First-principles data

1. hexagonal InScSe3 (P63/mmc): MACE-MPA-0 (machine-learned potential) V/N 27.3 Å^3/atom
2. rhombohedral titanium (R-3m): DFT (LDA) (remark: doubtful: it includes the strain energy of another functional's geometry) ΔE (vs. P6/mmm phase) 50.01 meV/atom
3. Sc2PtCdZn2 (Amm2): WC DOS near EF (about ±0.4 eV) 0.739 states/eV per atom
4. tetragonal NbWO4 (I-4m2), +0.8% biaxial strain in the (001) plane: DFT-PBE V/N 11.7 Å^3/atom
5. LaTe2I2, isolated sheet: HSE06@PBE CBM depth below vacuum 4.32 eV
6. orthorhombic Pd3P (Pnma), +1.6% uniaxial strain along [010]: DFT (r2SCAN) V/N 14.8 Å^3/atom; vs measured: unstrained Pd3P (Pnma): volume 14.35 Å³/atom (diffraction)
7. wurtzite gallium arsenide: DFT-PBEsol C13 29.13 GPa, C33 155.1 GPa, C44 34.57 GPa, Hill-averaged Poisson ratio 0.245, estimated Vickers hardness (empirical correlation) 6.459 GPa, longitudinal acoustic velocity (polycrystalline average) 4.891 km/s; vs measured: GaAs (F-43m): Poisson's ratio 0.24, longitudinal speed of sound 5.2 km/s (293 K); GaAs (phase not stated): Knoop hardness 750 kgf/mm² (single crystal, 25 g indentation load)
8. monoclinic hafnium tetrachloride (P2/c): optB88-vdW (remark: doubtful: it includes the strain energy of another functional's geometry) formation energy per atom -2.13 eV per atom; vs measured: formation enthalpy -237 kcal/mol (298 K)
9. monoclinic YInAl2N4 (P2/m): PET-OMAD-S (machine-learned potential) wavenumber of the lowest-lying optical phonon at the Brillouin zone centre (negative if imaginary) 116.8 cm⁻¹
10. tungstenite (tungsten disulfide) (P63/mmc): r2SCAN+rVV10 calculated bandgap energy 1.13 eV; vs measured: band gap 1.3 eV (single crystal, p-type)
11. GeTiO4 (Cmmm): DFT-PBEsol V/N 9.9 Å^3/atom
12. Sr2ZrNbO6 (P4/mmm): SevenNet-l3i5 (machine-learned potential) bulk modulus 160 GPa
13. Na5Mn6O12 (P1): PBE+U lattice parameter a 6.294 Å, lattice constant b 7.019 Å, length of lattice vector c 7.070 Å
14. orthorhombic ZrNbTi2Si4 (Pmm2): DFT (LDA) DOS near EF (about ±0.2 eV) 0.555 states/eV per atom
15. trigonal Ta2TiCo9 (P-3m1), -1.2% uniaxial strain along [0001]: EAM (force field) V/N 12.4 Å^3/atom
16. orthorhombic BiSbS2I2 (Pmn21), +0.5% uniaxial strain along [100]: SevenNet-0+D3(BJ) (machine-learned potential) wavenumber of the lowest-lying optical phonon at the Brillouin zone centre (negative if imaginary) 26.84 cm⁻¹
17. rhombohedral CuScSn2O6 (R3): MACE-MPA-0 (machine-learned potential) bulk modulus 131 GPa
18. orthorhombic KVOS (Pmm2): DFT (r2SCAN) net magnetization 0.50 Bohr magnetons per atom
19. monoclinic La2BiAlO6 (C2/m): DFT (LDA) V/N 13.3 Å^3/atom
20. monoclinic SiGe (Cm), -1.5% uniaxial strain along [100]: GFN1-xTB (tight binding) V/N 24.6 Å^3/atom
21. rhombohedral NaTi2Ni6O13 (R-3): DFT (r2SCAN) net magnetization 0.32 Bohr magnetons per atom
22. tetragonal Sr2ZrMnO6 (P4/mmm): DFT-PBE (remark: not the ground state) density 5.307 g/cc, nearest-neighbor distance averaged over all atoms 2.117 Å, lattice parameter a 4.058 Å, length of lattice vector c 7.930 Å, average distance from the Zr site to its 6 nearest neighbors 2.056 Å
23. TaRhS4, isolated sheet: DFT-PBEsol calculated bandgap energy 0.35 eV
24. Zr3TiS4Se4 (P3m1): DFT-PBE (remark: doubtful: it includes the strain energy of another functional's geometry) formation energy per atom -1.42 eV per atom
25. KNa7Co2O6 (C2/m): PBE+U lattice parameter a 10.86 Å, lattice constant b 4.387 Å, length of lattice vector c 10.79 Å, conventional unit-cell parameter β 92.60 deg
26. tetragonal HZO (P-4m2): DFT-PBE lattice parameter a 3.608 Å, length of lattice vector c 5.260 Å, density 8.091 g/cc, nearest-neighbor distance averaged over all atoms 2.073 Å
27. α-Hg2MoO4 (C2/c): DFT (LDA) hole effective mass mh* harmonically averaged over directions 0.522 mₑ
28. orthorhombic Lu2TaNbO8 (Immm), -1.2% uniaxial strain along [001]: DFT (r2SCAN) maximum first-shell bond length around tantalum 2.034 Å, mean lateral strain ε_lat 0.127 %
29. W2MoO9 (Cmmm), +1.2% uniaxial strain along [010]: DFT-PBEsol (remark: doubtful: the gap is so narrow that the bands may be inverted) electron effective mass 0.22 mₑ
30. tetragonal distrontium rhodate (I4/mmm): LAK net magnetization 0.15 Bohr magnetons per atom
31. hexagonal InScSbI (P-6m2): rev-vdW-DF2 DOS near EF (about ±0.2 eV) 0.886 states/eV per atom
32. CrB-type calcium monosilicide (Cmcm): DFT-PBE (remark: doubtful: it includes the strain energy of another functional's geometry) formation energy per atom -0.54 eV per atom; vs measured: formation enthalpy -99.21 kJ/mol (powder, 298 K, Knudsen effusion mass spectrometry and microbalance)